DFT results

formula  symmetry  case  functional  remark  result  experiment
Tl2ClBr  P4mm  -  DFT-PBE  -  density ρ 6.960 g/cm³; mean NN distance 3.423 angstrom; a-axis lattice constant 3.969 angstrom; lattice parameter c 23.81 angstrom; first-shell ⟨d⟩ at the Tl site 3.615 angstrom  -
Fe5Co4Ni  P4/mmm, tetragonal  -  r2SCAN+rVV10  -  magnetic moment per atom 2.3 μB/atom  Fe5Co4Ni (alloy, Im-3m): saturation moment per atom 2.126 μB (300 K, VSM saturation at room temperature)
HfTiVN3  P3m1, trigonal  +1.6% biaxial strain in the (11-20) plane  DFT-PBEsol  doubtful  average DOS within approximately ±0.2 eV of the Fermi level 0.528 states/eV per atom  -
Ga3AlN4  P3m1  -  GLLB-SC  -  reciprocal of the direction-averaged inverse hole effective mass 0.613 mₑ  -
B19 TiPd  Pmma  +4.5% uniaxial strain along [010]  DFT-PBE  -  atomic volume 16 A^3/atom  unstrained TiPd (Pm-3m): volume 16.08 Å³/atom (diffraction)
Pb2MgS2Se  P-3m1, trigonal  +3% biaxial strain in the (0001) plane  DFT-PBE  -  atomic volume 26 A^3/atom  -
B3N2As  Cm  -  GFN1-xTB (tight binding)  -  reciprocal of the direction-averaged inverse hole effective mass 0.592 mₑ; Voigt–Reuss–Hill shear modulus 83.46 GPa; Hill-averaged Young's modulus 213.8 GPa; polycrystalline Poisson's ratio ν (Hill average) 0.281; polycrystalline P-wave velocity 8.665 km/s  -
NiCoB2  P21/m, monoclinic  -1.5% uniaxial strain along [100], other dimensions held  PET-OMAD-S (machine-learned potential)  -  E_strain 2.845 meV atom⁻¹; uniaxial tensile stress (negative in compression) -8.083 GPa  -
HfPtS2Te2  -  sheet  DFT-r2SCAN  doubtful  work function Φ 4.6 eV  -
ScInN2  P4/mmm  +0.5% uniaxial strain along [001]  DFT-r2SCAN  -  E_strain 0.193 meV atom⁻¹; uniaxial tensile stress (negative in compression) 1.191 GPa  -
PtTa2P3F3  Cm, monoclinic  -  DFT-r2SCAN  -  calculated direct gap Eg,dir 0.687 eV  -
AlB4N4P  R3m, rhombohedral  -0.75% biaxial strain in the (0001) plane  MACE-MPA-0 (machine-learned potential)  -  E_strain 1.344 meV atom⁻¹; average in-plane stress (tensile positive) -3.628 GPa  -
VI2  P-3m1, trigonal  -  DFT (LDA)  -  C44 8.26 GPa; max. atomic spin moment ms 3.183 Bohr magnetons; polycrystalline Poisson's ratio ν (Hill average) 0.257  -
TiHfCN  R-3m  +2% uniaxial strain along [11-20]  WC  -  average DOS within approximately ±0.2 eV of the Fermi level 0.321 states/eV per atom  -
BiSbSeTe2  -  2D sheet, +3% uniaxial strain in its plane, at right angles to a shortest lattice vector  DFT-r2SCAN  -  reciprocal of the direction-averaged inverse hole effective mass 0.446 mₑ; E_strain 5.556 meV atom⁻¹; uniaxial stress as force per unit width (positive for tension) 1.892 N/m  -
SnSiO4  I41md, tetragonal  on the lattice of SiGeO4  DFT-PBEsol  -  mean NN distance 1.736 angstrom; mean bond length between the Sn site and its 6 nearest neighbours 1.938 angstrom  -
Lu2Fe2CoSi5  Ibam, orthorhombic  -  DFT-PBE  -  atomic volume 14 A^3/atom  -
Pb2FeTaO6  P4/mmm, tetragonal  -  DFT-PBEsol  not the ground state  min. optical phonon freq. at Γ (imag. as negative) -43.78 1/cm  -
PbF4  I4/mmm, tetragonal  -  PBE+D3(BJ)  -  atomic volume 15 A^3/atom  volume 14.48 Å³/atom (diffraction)
InBNSb  P3m1, trigonal  -  DFT (LDA)  doubtful: it includes the strain energy of another functional's geometry  formation energy 0.0 eV atom⁻¹  -
BaNi2GeSi  I4mm  -  MACE-MPA-0 (machine-learned potential)  -  atomic volume 20 A^3/atom  -
Ba3W2O9  R-3c, rhombohedral  -  PET-OMAD-S (machine-learned potential)  -  atomic volume 15 A^3/atom  volume 14.77 Å³/atom (diffraction)
La2ScAlO6  R-3  -  SevenNet-0 (machine-learned potential)  -  formation energy -3.4 eV atom⁻¹  -
As2OTe2  P4/nmm, tetragonal  -  MACE-MPA-0 (machine-learned potential)  -  min. optical phonon freq. at Γ (imag. as negative) -245.6 1/cm  -